DFT results

formula & space group & experimental value & method & volume [Å³/atom] \\
\hline
CdBeS2 & I-42d, no. 122 & - & r2SCAN+rVV10 & 18.8 \\
Mn2FeGa3 & P4/mmm, no. 123 & - & DFT (r2SCAN) & 13.7 \\
Sr3SiO5 & I4/mcm, no. 140 & Sr3SiO5 (P4/ncc): volume = 14.32 Å³/atom (diffraction) & DFT (r2SCAN) & 14.2 \\
orthorhombic GeS & - & volume = 20.48 Å³/atom (diffraction) & r2SCAN+rVV10 & 21.1 \\
Cr2Ir2C & R-3m & - & DFT (PBEsol) & 11.1 \\
Ba5Sb4 & Cmce, no. 64 & - & DFT (r2SCAN) & 41.6 \\
monoclinic CaC2-III & - & CaC2 (P-1): volume = 16.32 Å³/atom (diffraction) & r2SCAN+rVV10 & 16.0 \\
CaAlSi2 & P-3m1, no. 164 & - & DFT (r2SCAN) & 21.1 \\